Calculated properties

Q: What does r2SCAN give for Mn substituting for Al (site 2 of 2) in rhombohedral Al4C3 in R-3m (1 in 16)?
A: The lattice constant a is 3.346 Å, the lattice constant c is 24.89 Å, the mean distance from the doped site to its 4 nearest neighbours is 2.159 Å and the change in volume per atom is 0.580 %.

Q: What does r2SCAN+D3(BJ) give for SSe2 in #5?
A: The lattice constant a is 20.50 Å, the lattice constant b is 13.47 Å and the lattice constant c is 12.17 Å.

Task: estimate the PBEsol result for cobalt substituting for iron (Co(Fe)) in BaFeO3 (barium iron oxide) in #221 (25% Co-doped).
Answer: lattice constant a 3.879 Å, mean distance from the doped site to its 6 nearest neighbours 1.976 Å and change in volume per atom -0.386 %

Task: estimate the PBEsol result for sulfur substituting for iodine (S(I)) (4-fold site) in europium(II) iodide in #14 (on 1 of 16 sublattice sites).
Answer: lattice constant a 7.396 Å, lattice constant b 7.979 Å, lattice constant c 7.662 Å, mean distance from the doped site to its 4 nearest neighbours 2.880 Å and change in volume per atom -3.411 %

Task: estimate the r2SCAN result for silicon substituting for gallium (Si(Ga)) (site 2 of 5) in AlAs4Ga5Sb2 in #25 (on 1 of 10 sublattice sites).
Answer: lattice constant a 4.180 Å, lattice constant b 4.119 Å, lattice constant c 17.32 Å, mean distance from the doped site to its 4 nearest neighbours 2.501 Å and change in volume per atom 0.337 %

Task: estimate the r2SCAN result for SrCuSb (strontium copper antimonide) in #194.
Answer: lattice constant a 4.514 Å, lattice constant c 8.899 Å, density 5.773 g/cm³, mean distance to the nearest neighbour 2.880 Å and shortest distance between two atoms 2.606 Å
In experiments on it, a = 4.52, c = 8.81 Å (single crystal, single-crystal X-ray photographs).

Q: What does r2SCAN+D3(BJ) give for Mo2S3Se3Ta in #8?
A: The lattice constant a is 12.63 Å, the lattice constant b is 3.300 Å, the lattice constant c is 9.796 Å, the density is 6.656 g/cm³, the mean distance to the nearest neighbour is 2.460 Å and the β of the conventional cell is 120.4 °.

Q: What does PBEsol give for Te substituting for P in MnFe4B2P in Fmmm (1 in 4)?
A: The lattice constant a is 7.736 Å, the lattice constant b is 7.725 Å, the lattice constant c is 10.27 Å, the mean distance from the doped site to its 10 nearest neighbours is 2.490 Å and the change in volume per atom is 3.733 %.

Task: estimate the r2SCAN result for lithium hexafluorostannate in #12.
Answer: lattice constant a 4.914 Å, lattice constant b 8.496 Å, lattice constant c 4.552 Å, density 4.309 g/cm³, mean distance to the nearest neighbour 1.988 Å and mean distance from Sn to its 6 nearest neighbours 1.987 Å

Q: What does r2SCAN give for Zn2SiO4 in R-3?
A: The lattice constant a is 13.94 Å, the lattice constant c is 9.288 Å, the density is 4.259 g/cm³, the mean distance to the nearest neighbour is 1.720 Å and the mean distance from Si to its 4 nearest neighbours is 1.634 Å.
In the lab, Zn2SiO4 (R-3) shows a = 13.96, c = 9.34 Å (willemite) and a density of 4 g/cm³ (willemite, specific gravity).

Task: estimate the PBEsol result for magnesium substituting for lithium (Mg(Li)) in Li2TlBiCl6 (lithium thallium bismuth chloride) in #148 (on 1 of 6 sublattice sites).
Answer: lattice constant a 6.727 Å, lattice constant c 22.48 Å, mean distance from the doped site to its 6 nearest neighbours 2.516 Å and change in volume per atom 2.877 %

Q: What does r2SCAN give for ruthenium substituting for zirconium (Ru(Zr)) in Al4Zr2C5 (aluminum zirconium carbide) in #166 (on 1 of 8 sublattice sites)?
A: The lattice constant a is 3.329 Å, the lattice constant c is 40.84 Å, the mean distance from the doped site to its 6 nearest neighbours is 2.356 Å and the change in volume per atom is -1.209 %.

Task: estimate the r2SCAN result for oxygen substituting for nitrogen (O(N)) in η-N2Ti3 in #166 (on 1 of 14 sublattice sites).
Answer: lattice constant a 2.993 Å, lattice constant c 21.54 Å, mean distance from the doped site to its 6 nearest neighbours 2.151 Å and change in volume per atom -0.070 %

Task: estimate the r2SCAN result for TlO4Br in Pnma.
Answer: lattice constant a 9.187 Å, lattice constant b 6.044 Å, lattice constant c 7.638 Å, density 5.455 g/cm³, mean distance to the nearest neighbour 1.847 Å and shortest distance between two atoms 1.630 Å

Task: estimate the r2SCAN result for antimony substituting for selenium (Sb(Se)) (site 6 of 8) in a sheet of HfPt4S2Se8 (on 1 of 16 sublattice sites).
Answer: lattice constant a 3.676 Å, lattice constant b 15.70 Å, height between the outermost atoms 3.367 Å, mean distance from the doped site to its 3 nearest neighbours 2.654 Å and change in area per atom -0.500 %

Task: estimate the r2SCAN result for tungsten substituting for iron (W(Fe)) in Fe-Pt compound Fe3Pt in #223 (on 1 of 24 sublattice sites).
Answer: lattice constant a 4.736 Å, mean distance from the doped site to its 14 nearest neighbours 2.769 Å and change in volume per atom 0.808 %